r2SCAN meta-GGA predicts that W2Mn3Fe (space group P6_3/mmc) has a bulk modulus B0 of 178 GPa.
r2SCAN meta-GGA gives ScAg2Ga (space group P6_3/mmc) a bulk modulus B0 of 98 GPa.
r2SCAN+U gives spinel CoMn2O4 a bulk modulus B0 of 155 GPa.
r2SCAN meta-GGA predicts that ScIrAu2 (space group P4/mmm) has a bulk modulus B0 of 181 GPa.
r2SCAN meta-GGA gives GdPdAl (space group P-62m) a bulk modulus B0 of 97 GPa.
r2SCAN+U predicts that CaMnF4 (space group I4/mcm) has a bulk modulus B0 of 70 GPa.
r2SCAN meta-GGA predicts that Zn3In2O6 (space group P21/m) has a bulk modulus B0 of 144 GPa.
r2SCAN+rVV10 predicts that AgAuAl2Te4 (space group I-4) has a bulk modulus B0 of 54 GPa.
r2SCAN+U predicts that GaAlCr2O6 (space group R3) has a bulk modulus B0 of 238 GPa.
r2SCAN meta-GGA predicts that AgPtF6 (space group C2/c) has a bulk modulus B0 of 41 GPa.
r2SCAN meta-GGA gives La4RuZn2 (space group C2/m) a bulk modulus B0 of 40 GPa.
r2SCAN+U gives Na6Fe2(CO3)4(SO4) (space group Fddd) a bulk modulus B0 of 62 GPa.
r2SCAN meta-GGA gives Ti2IrPt (space group P4/mmm) a bulk modulus B0 of 225 GPa.
r2SCAN meta-GGA gives Mg4Cu3 (space group I4/mmm) a bulk modulus B0 of 62 GPa.
r2SCAN meta-GGA predicts that Cu3N (space group Pm-3m) has a bulk modulus B0 of 129 GPa. Experimentally, Cu3N (Pm-3m) has a bulk modulus of 114 GPa (powder, synchrotron X-ray diffraction in a diamond anvil cell).
r2SCAN meta-GGA predicts that CaLaZn2 (space group Fm-3m) has a bulk modulus B0 of 45 GPa.
r2SCAN meta-GGA gives Y5ScAu6 (space group Immm) a bulk modulus B0 of 96 GPa.
r2SCAN+rVV10 gives Zn(NO3)2·2H2O (space group P2_1/c) a bulk modulus B0 of 32 GPa.
r2SCAN+rVV10 gives Bi2AlSe2BrCl4 (space group P-1) a bulk modulus B0 of 24 GPa.
r2SCAN meta-GGA gives GaCrV3Se8 (space group R3m) a bulk modulus B0 of 61 GPa.
r2SCAN+rVV10 predicts that CaInSnBi (space group Pmmm) has a bulk modulus B0 of 46 GPa.
r2SCAN meta-GGA gives Co3Pd (space group I4/mmm) a bulk modulus B0 of 196 GPa.
r2SCAN meta-GGA gives La5Pd2Au5 (space group C2/m) a bulk modulus B0 of 77 GPa.
r2SCAN meta-GGA predicts that Sr2Cu4ZnSi3 (space group P-4m2) has a bulk modulus B0 of 86 GPa.
r2SCAN meta-GGA gives DyCuSn (space group P63/mmc) a bulk modulus B0 of 82 GPa.
r2SCAN meta-GGA predicts that YCuOSe (space group P4/nmm) has a bulk modulus B0 of 91 GPa.
r2SCAN+rVV10 predicts that CaY2Se4 (space group Imma) has a bulk modulus B0 of 48 GPa.
r2SCAN meta-GGA predicts that Y2O2S (space group P6_3/mmc) has a bulk modulus B0 of 127 GPa.
r2SCAN meta-GGA predicts that Sc4Pd2Cu (space group R-3m) has a bulk modulus B0 of 92 GPa.
r2SCAN+rVV10 gives HgCd2Se3 (space group Cc) a bulk modulus B0 of 54 GPa.
r2SCAN meta-GGA predicts that KSi (space group I41/acd) has a bulk modulus B0 of 19 GPa.
r2SCAN meta-GGA gives Sr2PtIrN2 (space group Pmmm) a bulk modulus B0 of 114 GPa.